Simulation summary

At the DFT (PBE) level, Cs<sub>4</sub>LiFeBr<sub>8</sub> (P4/mmm) (remark: doubtful: it includes the strain energy of another functional's geometry) shows a formation energy from the elements of -1.62 eV per atom.

At the PBE+D3 level, Mg<sub>5</sub>SeTe<sub>4</sub> (R3m) shows a formation energy from the elements of -0.93 eV per atom.

At the DFT (PBEsol) level, HfZr<sub>3</sub>S<sub>8</sub> (Cmmm) shows a formation energy from the elements of -1.34 eV per atom.

According to RPBE, Rb<sub>2</sub>Pd<sub>3</sub>Se<sub>4</sub> (Fddd) has a formation energy from the elements of -0.70 eV per atom.

At the MACE-MPA-0 (machine-learned potential) level, TiIn (R-3m) shows a formation energy from the elements of -0.01 eV per atom.

Experimentally, YN (Fm-3m) has a formation enthalpy of -71.5 kcal/mol (fcc, 298 K). According to WC, rocksalt yttrium(III) nitride (Fm-3m) has a formation energy from the elements of -2.11 eV per atom.

Experimentally, Au5Sn (R32) has a formation enthalpy of -34.8 kJ/mol (ζ′, hcp). At the DFT (PBEsol) level, Au<sub>5</sub>Sn (R32) shows a formation energy from the elements of -0.06 eV per atom.

At the PET-OMAD-S (machine-learned potential) level, Ti<sub>3</sub>CN<sub>2</sub> (C2/m) shows a formation energy from the elements of -1.66 eV per atom.

At the DFT (PBE) level, SrPbTi<sub>2</sub>O<sub>6</sub> (P4mm) (remark: doubtful: it includes the strain energy of another functional's geometry) shows a formation energy from the elements of -2.68 eV per atom.

Experiment gives Ti2Ga (P63/mmc) a formation enthalpy of -117 kJ/mol (give or take 0.015, by high-temperature direct synthesis calorimetry). At the DFT-LDA level, Ti<sub>2</sub>Ga (P6<sub>3</sub>/mmc) (remark: doubtful: it includes the strain energy of another functional's geometry) shows a formation energy from the elements of -0.46 eV per atom.

At the r²SCAN+rVV10 level, W<sub>2</sub>GeSiTe<sub>8</sub> (Pmmm) (remark: doubtful: it includes the strain energy of another functional's geometry) shows a formation energy from the elements of 0.31 eV per atom.

As measured, SiC (3C, F-43m) has a formation enthalpy of -62.7 kJ/mol, or -0.325 eV/atom (298 K). At the MACE-MPA-0 (machine-learned potential) level, carborundum (P3m1) (remark: doubtful: it relaxed to a cell whose proportions differ from the given one's by over 8%) shows a formation energy from the elements of 0.40 eV per atom.

According to PET-OMat-S (machine-learned potential), Tl<sub>5</sub>Sb<sub>4</sub>Bi (Cm) has a formation energy from the elements of 0.15 eV per atom.

According to PBE+D4, In<sub>3</sub>GaAsSb<sub>3</sub> (Pmm2) (remark: doubtful: it includes the strain energy of another functional's geometry) has a formation energy from the elements of -0.04 eV per atom.

When V2O5 (orthorhombic, Pmmn) is measured, the formation enthalpy is -1551 kJ/mol, or -2.296 eV/atom (298 K). At the DFT (PBE) level, V2O5 (P-1) (remark: doubtful: it includes the strain energy of another functional's geometry) shows a formation energy from the elements of -2.26 eV per atom.

According to DFT-LDA, TaWS<sub>4</sub> (P-6m2) has a formation energy from the elements of -1.21 eV per atom.

According to DFT (PBEsol), CsNaMnH<sub>6</sub> (F-43m) has a formation energy from the elements of -0.03 eV per atom.

According to DFT (PBE), NaLiClI (P4/mmm) has a formation energy from the elements of -1.53 eV per atom.

According to RPBE, Sc<sub>2</sub>CrFeO<sub>6</sub> (R3) (remark: doubtful: it includes the strain energy of another functional's geometry) has a formation energy from the elements of -2.51 eV per atom.

At the DFT-LDA level, Mo<sub>2</sub>STe<sub>3</sub> (P3m1) (remark: doubtful: it includes the strain energy of another functional's geometry) shows a formation energy from the elements of -0.45 eV per atom.

At the DFT (PBE) level, IrNiGe2 (Pmc21) (remark: doubtful: it includes the strain energy of another functional's geometry) shows a formation energy from the elements of -0.29 eV per atom.

According to DFT (PBE), GaBAsSb (R3m) has a formation energy from the elements of 0.06 eV per atom.

According to DFT (PBEsol), MgFeTe2 (P-4m2) (remark: not the ground state) has a formation energy from the elements of -0.15 eV per atom.

At the DFT (PBEsol) level, BaSrHgBi<sub>2</sub> (P3m1) shows a formation energy from the elements of -0.69 eV per atom.